{"compound": "Mo3Ta2", "space_group": "Fmmm", "method": "TM", "density of electronic states g(E) within roughly 0.2 eV on either side of the Fermi level [states/eV per atom]": 0.577}
{"compound": "Ba2AsCl", "space_group": "P4/mmm", "method": "r2SCAN", "ρ [g/cc]": 4.442, "average nearest-neighbor distance [Å]": 3.236, "lattice parameter along the a axis [Å]": 4.716, "c-axis lattice parameter [Å]": 6.472, "⟨d⟩ from the Ba site to its 6 NNs [Å]": 3.302}
{"compound": "Ge2Si", "space_group": "I4_1/amd", "system": "(110) plane strained biaxially by +2%, remaining dimensions unchanged", "method": "sX-LDA", "calculated electronic band gap [eV]": 0.54}
{"compound": "Al3Ta5ZrC3", "space_group": "Cm", "method": "PBEsol", "ΔHf [eV atom⁻¹]": -0.61}
{"compound": "AlSb (aluminum antimonide)", "space_group": "P6_3/mmc", "system": "biaxial ε∥ = -2%, (0001) plane", "method": "HSE06", "remark": "without LO-TO splitting", "ω_max(Γ) [cm⁻¹]": 231, "expt.": "unstrained AlSb (F-43m): highest zone-centre phonon 319 cm⁻¹ (infrared reststrahlen reflectivity)"}
{"compound": "In3Ga3AlAs7", "space_group": "R3m", "method": "r2SCAN", "ΔHf [eV atom⁻¹]": -0.43}
{"compound": "Mg5ZnO6", "space_group": "P-6m2", "system": "-1% biaxial strain in the (11-20) plane", "method": "PET-OMAD-S (machine-learned potential)", "directionally averaged lattice thermal conductivity κL at 300 K [W/(m·K)]": 26.10, "κL perpendicular to c at 300 K [W/(m·K)]": 24.20, "lattice thermal conductivity parallel to c (300 K) [W/(m·K)]": 29.92, "average κL at 300 K (isotopically pure) [W/(m·K)]": 27.18}
{"compound": "In2GaPSb2", "space_group": "P3m1", "method": "r2SCAN", "ρ [g/cc]": 5.321, "average nearest-neighbor distance [Å]": 2.641, "lattice parameter along the a axis [Å]": 4.382, "c-axis lattice parameter [Å]": 21.54, "⟨d⟩ from the P site to its 4 NNs [Å]": 2.620}
{"compound": "Ag2PdF6", "space_group": "P-31m", "method": "evGW0@r²SCAN", "calculated electronic band gap [eV]": 2.66}
{"compound": "CaPdCuGa2", "space_group": "I-4m2", "method": "PET-OMat-S (machine-learned potential)", "elastic stiffness c44 [GPa]": 7.10, "polycrystalline Poisson's ratio ν (Hill average)": 0.442, "longitudinal wave speed cL in a polycrystal [km s⁻¹]": 3.640, "aggregate shear-wave velocity VS [km s⁻¹]": 1.178, "θD from elastic constants [K]": 149.4}
{"compound": "ZnPbSe2", "space_group": "Pmn2_1", "method": "mBJ", "electron effective mass [m_e]": 0.54}
{"compound": "NaHCl2", "space_group": "Pnnm", "method": "r²SCAN+D3(BJ)-ATM", "maximum zone-centre phonon frequency ω_max of the modelled cell [cm⁻¹]": 1029}